DFT results

- RuSe2 (Pa-3), on the r2SCAN structure: DFT-HSE06 calculated band gap 1.3 eV; vs experimental value: band gap = 0.9 eV
- rock-salt SrTe (Fm-3m), on the r2SCAN+rVV10 structure: DFT-HSE06 calculated band gap 2.4 eV; vs experimental value: smallest direct gap = 3.6 eV (optical spectroscopy)